With LDA, we obtain for MnCu3Te4 in P-43m, cubic a N(E) within ~0.2 eV of EF of 0.393 states/eV per atom, a spin polarization near the Fermi level of 70.75 %, a G_Hill of 16.84 GPa, a Young's modulus (Voigt–Reuss–Hill average) of 43.66 GPa, a max. atomic spin moment ms of 2.551 Bohr magnetons and a magnetocrystalline anisotropy K per atom (K > 0 for an easy axis) of 0.000 meV/atom.
Calculations on NbSn2Te6 in C2/m with TM yield a N(E) within ~0.2 eV of EF of 0.495 states/eV per atom.
Calculations on TiSb3P in Pm, monoclinic (+2% uniaxial deformation along [010]) with optPBE-vdW yield a N(E) within ~0.2 eV of EF of 0.701 states/eV per atom and a uniaxial stress (tension positive) of 1.224 GPa.
Calculations on AuAg6 in R-3m, rhombohedral (P = 2.5 GPa) with r²SCAN yield a N(E) within ~0.2 eV of EF of 0.265 states/eV per atom.
With LDA, we obtain for Ag3Au3O4 in R-3m (+2.4% uniaxial strain along [0001]) a N(E) within ~0.2 eV of EF of 0.744 states/eV per atom.
With HSE06, we obtain for Ru7IrNi2 in P3m1, trigonal a N(E) within ~0.2 eV of EF of 0.669 states/eV per atom.
With r2SCAN+rVV10, we obtain for PbSiC2 in Pmm2, orthorhombic a N(E) within ~0.2 eV of EF of 0.303 states/eV per atom.
Experiment gives unstrained MnGe (B20 cubic, P213) an ordered moment of 1.83 μB (for Mn, 10 K, neutron powder diffraction). Calculations on B20-type MnGe (+2% biaxial strain in (111), no Poisson relaxation) with HSE06 yield a N(E) within ~0.2 eV of EF of 0.424 states/eV per atom, a spin polarization near the Fermi level of -39.22 % and a max. atomic spin moment ms of 3.353 Bohr magnetons.
With rev-vdW-DF2, we obtain for AgGaSTe in P3m1, trigonal a N(E) within ~0.2 eV of EF of 0.593 states/eV per atom.
With GGA-PBEsol, we obtain for Pt3Hg5 in Cmmm, orthorhombic a N(E) within ~0.2 eV of EF of 0.284 states/eV per atom.
With LDA, we obtain for Hf3TiNi6 in Amm2, orthorhombic a N(E) within ~0.2 eV of EF of 0.630 states/eV per atom.
With MVS, we obtain for Cr2N in P42/mnm, tetragonal a N(E) within ~0.2 eV of EF of 1.201 states/eV per atom.
With r²SCAN, we obtain for Y2Pt3PdAl2 in P3m1 (-1.5% uniaxial strain along [0001], other dimensions held) a N(E) within ~0.2 eV of EF of 0.508 states/eV per atom, a strain energy of 2.343 meV/atom and a uniaxial stress (tension positive) of -2.732 GPa.
Calculations on In2Ga2Sn3 in P-1, triclinic with HSE06 yield a N(E) within ~0.2 eV of EF of 0.359 states/eV per atom.
Calculations on AsSb in C2/m with r2SCAN+D3(BJ) yield a N(E) within ~0.2 eV of EF of 0.070 states/eV per atom.
With WC, we obtain for Pb3LaSe4 in Cmmm, orthorhombic a N(E) within ~0.2 eV of EF of 0.383 states/eV per atom.
With GGA-PBEsol, we obtain for HfCo3Si4 in Pm a N(E) within ~0.2 eV of EF of 0.570 states/eV per atom.
Calculations on CrB3 in R-3m, rhombohedral (lattice parameters set to MoB3 values) with GGA-PBEsol (remark: doubtful: the average over energy may be far from the value at the Fermi level itself, and can even change the other way) yield a N(E) within ~0.2 eV of EF of 0.417 states/eV per atom.
With LDA, we obtain for Mo2IrPt5 in Amm2 (+1% biaxial strain in the (001) plane) a N(E) within ~0.2 eV of EF of 0.796 states/eV per atom.
With optB88-vdW, we obtain for SrAgAl3Ga3 in P4mm (-1.5% biaxial strain in the (100) plane) a N(E) within ~0.2 eV of EF of 0.243 states/eV per atom.
Calculations on Y3In3Si in Imm2, orthorhombic with r²SCAN (remark: doubtful: the average over energy may be far from the value at the Fermi level itself, and can even change the other way) yield a N(E) within ~0.2 eV of EF of 0.648 states/eV per atom.
Calculations on ScAg4Sn in F-43m with r2SCAN-L yield a N(E) within ~0.2 eV of EF of 0.718 states/eV per atom.
Calculations on Pt7Ge in Fm-3m with AM05 yield a N(E) within ~0.2 eV of EF of 1.116 states/eV per atom.
With GGA-PBEsol, we obtain for MoMnAs in P4/nmm (remark: not the ground state) a N(E) within ~0.2 eV of EF of 0.887 states/eV per atom, a spin polarization near the Fermi level of -20.75 %, a max. atomic spin moment ms of 2.827 Bohr magnetons, a magnetocrystalline anisotropy K per atom (K > 0 for an easy axis) of -0.170 meV/atom, a magnetocrystalline anisotropy constant K (K > 0 for an easy axis) of -1.823 MJ/m³ and an orbital contribution to the magnetic moment of the most magnetic element of 0.032 Bohr magnetons.